## MgGa2SiN4 (I-42m), -3% biaxial strain in the (001) plane
GW (G0W0@r²SCAN) results
calculated smallest direct gap: 4.902 eV

## Ba5Bi2OSe (P4/mmm), on the lattice of Ba5Bi2OTe
PBEsol+D3(BJ) results
calculated smallest direct gap: 0.480 eV

## Al4PAs2Sb (I-4), on the lattice of Ga4PAs2Sb
PBEsol0 results
calculated smallest direct gap: 2.283 eV

## ScSbO4 (Cmmm), -0.8% uniaxial strain along [010]
RS-DDH results
calculated smallest direct gap: 3.848 eV

## Na2CaGeCl6 (R3)
HSE06 results
calculated smallest direct gap: 5.069 eV

## TlCu2InCl6 (R-3), at 4 GPa
evGW0@r²SCAN results
calculated smallest direct gap: 3.732 eV

## PbBiO2F (P2_1/m), +1.5% uniaxial strain along [001], other dimensions held
HSE06 results
calculated smallest direct gap: 3.418 eV

## Al2CO (P-4m2)
WC results
calculated smallest direct gap: 1.266 eV

## HfSiC2 (P3m1), +0.5% uniaxial strain along [0001]
MN12-SX results
calculated smallest direct gap: 2.102 eV

## MgSnO3 (P21/m)
QSGW results
calculated smallest direct gap: 5.207 eV

## delafossite CuInO2, +3.6% shear strain between [0001] and [1-100]
PBE0 results
calculated smallest direct gap: 3.396 eV
energy relative to the unstrained cell: 1.049 meV/atom
shear stress: 0.680 GPa

## CaZrN2 (R-3m)
HSE06 results
calculated smallest direct gap: 2.125 eV

## In2BiSbS6 (Pmn2_1), +0.75% biaxial strain in the (100) plane
GW (G0W0@HSE06) results
calculated smallest direct gap: 2.724 eV

## CdTiO3 (R3c)
r2SCAN results
calculated smallest direct gap: 3.075 eV
experiment: CdTiO3 (Pnma): band gap = 2.8 eV (powder, diffuse reflectance)

## GeS2 (Pnnm)
HSE06 results
calculated smallest direct gap: 1.229 eV

## Sr4Sb2O (I4mm), +2.4% biaxial strain in the (001) plane
DD-RSH-CAM results
calculated smallest direct gap: 1.998 eV